Computed values

According to RPBE, Ta substituting for vanadium in MgCu2-type V2Zr (substitution level 1/16) (remark: doubtful: it includes the strain energy of another functional's geometry) has a substitutional energy of 0.01 eV. According to SCAN, the (100) surface of Ge2Si (I-4m2) (8.0 Å film, hydrogen-capped) has an electron affinity of 3.29 eV. At the DFT-PBEsol level, L12 Pd3Pt shows a crystallographic density Dx of 14.57 g cm⁻³, a mean nearest-neighbor separation of 2.747 Å, an average bond length from Pt to its 12 closest atoms of 2.747 Å and an average bond length from Pd to its 12 closest atoms of 2.747 Å. At the DFT-r2SCAN level, a (0001) film of Fe3Sn (about 8 Å thick, with Si for the outermost Sn) shows a calculated energy gap of 0.00 eV. According to DFT-r2SCAN, In substituting for Al (next to 12 Al) in tetragonal Al3Cu (#123) (substitution level 1/24) has an electronic density of states near the Fermi level (within about 0.4 eV) of 0.323 states/eV per atom. According to PBEsol+D3(BJ), trigonal As4Ga3In3Sb2 (#156) (remark: doubtful) has a calculated HOMO-LUMO gap of 0.020 eV. At the vdW-DF-C09 level, a (10-10) slab of hexagonal CSn (#186) (6.2 Å layer with hydrogen surface passivation) shows an electron affinity of 2.28 eV. At the DFT-PBE level, Si substituting for Al in cubic AlAs (substitution level 1/16) (remark: doubtful: the moment doesn't fit the electron count, so bands are partly filled on this k-mesh) shows a calculated widest band gap in the vicinity of the Fermi level of 1.303 eV and a calculated HOMO-LUMO gap of 0.000 eV. In the lab, undoped AlAs (zinc blende, F-43m) shows a band gap of 2.2 eV (300 K). At the DFT-PBEsol level, KLaTi2O6 (I-42m) (remark: doubtful) shows an electron effective mass m* of 1.02 m_0. At the DFT-PBEsol level, a (001) film of O2Ti (around 9 angstroms thick, outermost oxygen swapped out for selenium) shows a mean nearest-neighbor separation of 1.916 Å, a thickness between the outermost atoms of 9.628 Å and a minimum distance d_min from a substitution site to any atom in the rest of the slab of 2.399 Å. At the DFT-PBE level, a (110) slab of tetragonal Al2NiRu (#123) (film thickness 4.2 Å) (remark: doubtful: it includes the strain energy of another functional's geometry) shows a surface formation energy of 2.06 J m-2. At the DFT (LDA) level, a (100) slab of orthorhombic GaSbTi (#43) (film thickness 7.9 Å) shows a work function Φ of 4.23 eV. At the PW91 level, rhombohedral Ni3PbS2Sn (#166) (remark: doubtful) shows an electronic density of states near the Fermi level (within about 0.4 eV) of 0.475 states/eV per atom. According to DFT-r2SCAN, the neutral N vacancy (site 5 of 5) in triclinic C3N5Zr8 (#1) (32 atoms per supercell) has an electronic density of states near the Fermi level (within about 0.4 eV) of 0.253 states/eV per atom. At the DFT-HSE06 level, a (100) slab of orthorhombic PtRb2S2 (#71) (film thickness 3.7 Å) shows a work function Φ of 3.40 eV. At the PBE+D3(BJ) level, P substituting for Se (site 2 of 4) in hexagonal HfSe8TaW2 (#187) (4.17% P doping) shows a unit-cell edge length a of 3.385 Å, a unit-cell parameter c of 25.41 Å, a ⟨d⟩ from the doped site to its 3 NNs of 2.529 Å and a ΔV_atom/V_atom of -0.906 %. At the r2SCAN+rVV10 level, a sheet of monoclinic ordered NiCl1.5Br0.5 (#12) (2-layer) shows a valence band maximum below the vacuum level of 6.89 eV. According to r2SCAN+rVV10, N substituting for O (site 1 of 4) in orthorhombic CdO6Sn5 (#25) (substitution level 1/12) has an electronic density of states near the Fermi level (within about 0.4 eV) of 0.096 states/eV per atom. According to DFT-PBE, a (010) slab of orthorhombic ordered W0.5Mo0.5 (#65) (film thickness 6.7 Å) has a work function Φ of 4.73 eV. According to DFT-HSE06, a (110) film of InAs (about 11 Å thick) has a calculated energy gap of 1.31 eV. At the DFT-PBE level, a neutral Mo vacancy in W3MoN4 (P3m1) (32-atom cell, from the pure elements) shows an E_f of 1.42 eV. At the DFT-PBE level, Au substituting for Cd in rhombohedral CdPbSeTe (#160) (25% Au doping, -0.5% biaxial strain in the (0001) plane) shows a unit-cell edge length a of 4.331 Å, a unit-cell parameter c of 21.14 Å, a ⟨d⟩ from the doped site to its 6 NNs of 2.933 Å and a ΔV_atom/V_atom of -1.515 %. At the DFT-PBEsol level, a (11-20) slab of hexagonal BiPd (#194) (film thickness 4.3 Å) shows a mean nearest-neighbor separation of 2.674 Å, a distance between the top and bottom atomic planes of the slab of 2.664 Å and a minimum atomic pair distance r_min of 2.674 Å. According to DFT-r2SCAN, a (11-20) slab of 2H-SZn (film thickness 7.7 Å) has a surface formation energy of 0.49 J m-2. At the DFT (LDA) level, L12 Au3Pt (remark: doubtful: it includes the strain energy of another functional's geometry) shows an alloy formation energy referenced to the Fm-3m phases of platinum and gold of 53.22 meV atom⁻¹. At the DFT-PBEsol level, C substituting for N in rhombohedral ordered Sc0.5In0.5N (#166) (substitution level 1/14) (remark: doubtful: the moment doesn't fit the electron count, so bands are partly filled on this k-mesh) shows a total magnetization of the cell of 0.703 Bohr magnetons and a maximum local spin moment of 0.133 Bohr magnetons. At the DFT-PBE level, monoclinic ordered In0.5Al0.5GaO3 (#8) shows an average bond length from Ga to its 4 closest atoms of 1.876 Å and an average bond length from Al to its 4 closest atoms of 1.945 Å. At the HSE06@PBE level, wurtzite GaN (P63mc) shows a calculated widest band gap in the vicinity of the Fermi level of 3.215 eV and a calculated HOMO-LUMO gap of 3.215 eV. Experimentally, GaN (P63mc) has a band gap of 3.4 eV (wurtzite, optical). According to B3LYP, a (001) slab of alpha-cristobalite-like CO2 (film thickness 8.5 Å) has a calculated smallest direct gap of 8.066 eV. At the PBE+D3(BJ) level, a sheet of monoclinic Se6Sn2Ti (#12) (1-layer-thick film) shows a work function Φ of 5.63 eV. At the DFT-PBE level, a neutral Sb-on-Al antisite in InAlNSb (P3m1) (36-atom cell, from the pure elements) shows an E_f of 1.99 eV. According to DFT-PBEsol, cubic Fe (#225) (remark: doubtful) has an atomic volume of 9.9 Å³/atom. In experiments on Fe (Fm-3m), the volume is 11.58 Å³/atom (diffraction).